## ordered Si₀.₅Ge₀.₅ (Amm2), under biaxial strain of +2.4% in the (100) plane, other dimensions fixed
GFN1-xTB (tight binding) results
remark: without LO-TO splitting
highest Γ-point phonon frequency: 354 cm⁻¹
experimental value: Si0.5Ge0.5 (diamond-type random alloy, Fd-3m): highest zone-centre phonon = 490 cm⁻¹ (film, 300 K, Raman scattering)

## Zr3Ti4N7 (R3m)
MACE-MPA-0 (machine-learned potential) results
remark: without LO-TO splitting
highest Γ-point phonon frequency: 549 cm⁻¹